DFT results

AuPF₆ (space group No. 225)
functional: AM05
theoretical energy band gap: 1.36 eV

Ag2CdGeSe3Te (space group Cm)
functional: GW (G0W0 from r²SCAN)
theoretical energy band gap: 0.59 eV

UPtSn (space group No. 189), ε_[1-100] = +0.5%, uniaxial
functional: HSE
theoretical energy band gap: 0.00 eV

WMoRuNi (space group No. 25), ε_[010] = +1.6%, uniaxial
functional: rSCAN
theoretical energy band gap: 0.00 eV

KTlBiH (space group No. 156), lattice fixed to that of KInBiH
functional: r²SCAN
theoretical energy band gap: 0.00 eV

CuAsTe (space group Pbcn), on the lattice of CuAsSe
functional: GGA-PBEsol
theoretical energy band gap: 0.00 eV

BaNi2Si (space group P63/mmc)
functional: r²SCAN
theoretical energy band gap: 0.00 eV

ZrSiC2 (space group P63mc)
functional: B3LYP
theoretical energy band gap: 2.01 eV

Pd₄Cu₃Sn₂ (space group No. 12), (100) in-plane biaxial strain of +2%
functional: HSE
theoretical energy band gap: 0.00 eV

Rb₂MgZn₂S₄ (space group No. 12)
functional: HSE
theoretical energy band gap: 3.87 eV

C7H7IN2S (space group P-1), at 2 GPa
functional: HSEsol
theoretical energy band gap: 3.93 eV

MgAl₂SnO₆ (space group No. 164), at 6 GPa
functional: PBEsol+D3
theoretical energy band gap: 0.00 eV

CsBe₄P₃ (space group No. 123)
functional: WC
theoretical energy band gap: 0.71 eV

In4Pb (space group P-3m1)
functional: HSE
theoretical energy band gap: 0.00 eV

CuNi₅Zn₂ (space group No. 139)
functional: DFT-LDA
theoretical energy band gap: 0.00 eV

Cu₃AsS₄ (space group No. 31)
functional: HSE
theoretical energy band gap: 1.01 eV
experiment: band gap 1.24 eV

Mg₄BC (space group No. 156)
functional: HSE12s
theoretical energy band gap: 0.00 eV

Sn2ZrO4 (space group P42/mbc), on the lattice of Sn2TiO4
functional: r²SCAN+D3(BJ)-ATM
theoretical energy band gap: 1.66 eV

Fe₄N₃ (space group No. 139), AFM stacking of FM (110) layers
functional: HSE
theoretical energy band gap: 0.00 eV

PbGeTe6 (space group P4/mmm), +2.4% biaxial strain in the (110) plane
functional: DFT-LDA
theoretical energy band gap: 0.00 eV

AgNaZn₃O₄ (space group No. 8)
functional: HSE
theoretical energy band gap: 1.43 eV

Pt2Mo-type VNi2 (space group Immm), +4.5% shear strain between [010] and [100]
functional: HSE
theoretical energy band gap: 0.00 eV

SrPbGe2O6 (space group Fm-3m), +1.5% uniaxial strain along [111], other dimensions held
functional: DFT-LDA
theoretical energy band gap: 0.00 eV

Ti₂S (space group No. 194)
functional: r²SCAN+SOC
theoretical energy band gap: 0.00 eV
experiment: Ti2S (Pnnm): band gap 0 eV (metallic, no gap)